Simulation summary

formula	symmetry	theory	remark	result	measured
PbCuSF	P4/nmm, #129	r2SCAN+rVV10	-	atomic volume 16.8 Å³ per atom	-
scheelite-type LuAsO<sub>4</sub>	-	PBE0	-	atomic volume 11.2 Å³ per atom	LuAsO4 (I41/amd): volume = 12.53 Å³/atom (diffraction)
HfIr2B2C	I4/mmm	DFT (r2SCAN)	-	mass density 13.84 g/cm³; E<sub>compound</sub> − E<sub>competing</sub> phases 296 meV atom⁻¹; atomization energy per atom 7.14 eV/atom; N(E<sub>F</sub>) 0.18 per eV per atom	-
Li<sub>2</sub>TiWO<sub>6</sub>	R3, #146	DFT (r2SCAN)	-	net spin moment 0.00 μ_B/atom	-
Cs2Bi2ZnS5	Pnma	r2SCAN+rVV10	without LO-TO splitting	highest-frequency Γ mode without LO–TO splitting 296 1/cm	-
RbZrS<sub>2</sub>	P6<sub>3</sub>/mmc, #194	r2SCAN, from the Fermi surface	-	average plasma frequency ω<sub>p</sub> 3.54 eV	-
NbPd<sub>2</sub>Pt	I4/mmm, #139	DFT (r2SCAN)	-	atomic volume 15.4 Å³ per atom	-
AlTeBr<sub>3</sub>Cl<sub>4</sub>	P-3, #147	r2SCAN+D4	-	net spin moment 0.00 μ_B/atom	-